RPBE run on Ti2N2FBr, 2D sheet, ε_biax = +0.5% in plane (remark: doubtful) finished: E_vac − E_CBM = 5.71 eV
PBEsol run on WRuIrCo (space group Pmmm) finished: distance from Ir to its farthest first-shell neighbor = 2.670 Å
optB88-vdW run on GeBi2Te4 (space group R-3m, no. 166) (remark: without LO-TO splitting) finished: highest Γ-point phonon frequency = 151 1/cm; vs expt.: highest zone-centre phonon = 159.8 cm⁻¹ (single crystal, 4 K, Raman scattering)
PBEsol+SOC run on ordered Mg0.5Zn0.5Te (space group R3m, no. 160) finished: calculated energy band gap = 1.04 eV
CHGNet 0.3.0 (machine-learned potential) run on Sr2ZrRuO6 (space group I4/m, no. 87), under 1.5 GPa finished: cell volume per atom = 13.3 A^3/atom
PBEsol run on NbTaRuCo5 (space group Pmm2, no. 25), under 2.5 GPa finished: cell volume per atom = 11.9 A^3/atom
PET-OMat-S (machine-learned potential) run on Ag3Cu2NiSn2 (space group Pm, no. 6), +4.5% biaxial strain in (001), no Poisson relaxation finished: total energy per atom referenced to zero strain = 32.50 meV atom⁻¹, direction-averaged in-plane stress σ_ip (positive for tension) = 6.036 GPa
MACE-MPA-0+D3(BJ) (machine-learned potential) run on ordered In0.75Ga0.25P (space group P-43m, no. 215) (remark: without LO-TO splitting) finished: highest Γ-point phonon frequency = 329 1/cm
PBE+D3(BJ) run on Sn3S2Se4 (space group R3, no. 146), under 1.5 GPa (remark: doubtful) finished: average high-frequency dielectric constant = 12.64, orientationally averaged refractive index in the long-wavelength limit = 3.556
PBE+U run on K3CrO3 (space group I-43m, no. 217) finished: total magnetic moment per atom = 0.00 μB/atom
LDA run on Ca3CTe (space group Pm-3m, no. 221) finished: cell volume per atom = 23.4 A^3/atom
PBEsol run on InVC2 (space group R3m, no. 160) finished: calculated min. direct gap = 1.188 eV
HSE06@PBE run on Rb3Cl2Br (space group P-6m2, no. 187) finished: calculated min. direct gap = 5.352 eV
PBE run on rocksalt VC (space group Fm-3m, no. 225) finished: bulk modulus K = 307 GPa
PET-OMat-S (machine-learned potential) run on TaAl (space group P4/mmm, no. 123), +2% [001] uniaxial strain (remark: without LO-TO splitting) finished: highest Γ-point phonon frequency = 277 1/cm
PBE run on Sr2HfMnO6 (space group P4/mmm, no. 123) (remark: not the ground state) finished: cell parameter a = 4.037 Å, c lattice constant = 7.891 Å, crystallographic density D_x = 6.515 g cm⁻³, mean NN distance = 2.113 Å
GLLB-SC run on In3Al2GaSe4Te2, 2D sheet finished: directionally averaged hole effective mass (harmonic mean) = 0.292 m0
PBEsol run on Ta3Mo5Si8 (space group Pmm2, no. 25) finished: N(E) within ~0.4 eV of E_F = 0.515 states/eV per atom
PBE+D3(BJ)-ATM+SOC run on cinnabar HgTe, (0001) in-plane biaxial strain of +2% finished: cell volume per atom = 31.0 A^3/atom; vs expt.: unstrained HgTe (F-43m): volume = 34.01 Å³/atom (diffraction)
PBEsol run on Cu2FeSiTe4 (space group Fmm2, no. 42), (001) in-plane biaxial strain of +0.8% finished: distance from Cu to its farthest first-shell neighbor = 2.535 Å, strain component in the direction normal to (001) = -0.953 %
PBE+D3(BJ) run on TiMoS4 (space group P-6m2, no. 187) (remark: without LO-TO splitting) finished: highest Γ-point phonon frequency = 446 1/cm
r2SCAN run on TeMoO6 (space group P4/mmm, no. 123), under 2.5 GPa finished: cell volume per atom = 13.3 A^3/atom
PBEsol run on ordered InTe0.5Se0.5 (space group P4/mmm, no. 123), under 3 GPa (remark: doubtful: the k-mesh, or the interpolation on it, may be too coarse) finished: N(E) within ~0.2 eV of E_F = 0.492 states/eV per atom, average v_F = 7.168 10⁵ m/s
PBE+D3(BJ) run on TiMoS2Se2 (space group Pm, no. 6), constrained to the WMoS2Se2 lattice finished: N(E) within ~0.2 eV of E_F = 0.638 states/eV per atom
GLLB-SC run on Pb2Zn2S3Se (space group P3m1, no. 156), constrained to the Cd2Zn2S3Se lattice finished: directionally averaged hole effective mass (harmonic mean) = 1.002 m0
PET-OMAD-S (machine-learned potential) run on Zr2Si3C3Sn2 (space group P3m1, no. 156), under 2 GPa finished: cell volume per atom = 15.9 A^3/atom
PBEsol run on geikielite (MgTiO3) (space group R-3, no. 148), constrained to the MgGeO3 lattice finished: elastic stiffness constant C33 = 302.4 GPa, elastic stiffness constant C44 = 93.32 GPa, Hill-averaged Poisson ratio = 0.299, polycrystalline longitudinal sound velocity = 9.063 km s⁻¹, shear sound speed (polycrystalline) = 4.849 km s⁻¹, elastic Debye temperature θ_D = 753.7 K; vs expt.: unstrained MgTiO3 (R-3): Debye temperature = 687 K (from elastic constants, from the density and sound velocities measured by Liebermann); unstrained MgTiO3 (ilmenite structure, R-3): longitudinal speed of sound = 8.38 km/s (polycrystal), transverse speed of sound = 4.49 km/s (polycrystal)
rev-vdW-DF2 run on SnGe3Se3Te (space group Pm, no. 6) finished: cell volume per atom = 25.8 A^3/atom
PET-OMat-S (machine-learned potential) run on ReSb4 (space group P-1, no. 2), (100) in-plane biaxial strain of -0.5% finished: total energy per atom referenced to zero strain = 0.647 meV atom⁻¹, direction-averaged in-plane stress σ_ip (positive for tension) = -0.744 GPa
GFN1-xTB (tight binding) run on ordered GaSb0.25P0.75 (space group P-43m, no. 215), constrained to the Al4SbP3 lattice finished: arithmetic mean of the Voigt and Reuss shear moduli = 32.88 GPa, Hill Young's modulus E_H = 88.69 GPa, elastic stiffness constant C11 = 127.2 GPa, elastic stiffness constant C12 = 82.75 GPa, elastic stiffness constant C44 = 42.73 GPa, Hill-averaged Poisson ratio = 0.348
revTPSS run on NaCl-type PaN finished: N(E) within ~0.2 eV of E_F = 0.590 states/eV per atom
rSCAN run on C15 ScNi2 finished: cell volume per atom = 13.4 A^3/atom; vs expt.: volume = 13.84 Å³/atom (diffraction)